PBEsol gives Ba2Pd (P4/mmm) a volume per atom of 41.3 Å^3/atom.
r2SCAN+rVV10 predicts that HgSe2 (Pa-3) has a volume per atom of 25.4 Å^3/atom.
r2SCAN+rVV10 predicts that HfTeSe (P63mc) has a volume per atom of 28.6 Å^3/atom.
Experiment gives TaON (P21/c) a volume of 10.76 Å³/atom (diffraction). r2SCAN gives TaON (tantalum oxynitride) (I41md) a volume per atom of 13.1 Å^3/atom.
r2SCAN+rVV10 predicts that ordered BeTe0.8S0.2 (P21) has a volume per atom of 20.6 Å^3/atom.
Experiment gives NiSe (P63/mmc) a volume of 15.51 Å³/atom (diffraction). r2SCAN gives sederholmite (nickel selenide) a volume per atom of 16.1 Å^3/atom.
In the lab, Ti3O5 (Cmcm) shows a volume of 10.77 Å³/atom (diffraction). r2SCAN+U predicts that alpha-trititanium pentoxide has a volume per atom of 11.7 Å^3/atom.
HSE06 predicts that Na2MgCd3Al2Te8 (P-4) has a volume per atom of 34.7 Å^3/atom.
As measured, SiC (P3m1) has a volume of 10.34 Å³/atom (diffraction). r2SCAN gives 10H-silicon carbide (P3m1) a volume per atom of 10.3 Å^3/atom.
r2SCAN predicts that Li10ZnP4 (P-43m) has a volume per atom of 13.6 Å^3/atom.
r2SCAN predicts that W5Ir2B14 (Cmcm) has a volume per atom of 9.4 Å^3/atom.
r2SCAN+rVV10 predicts that YInTe4 (I4/mcm) has a volume per atom of 32.6 Å^3/atom.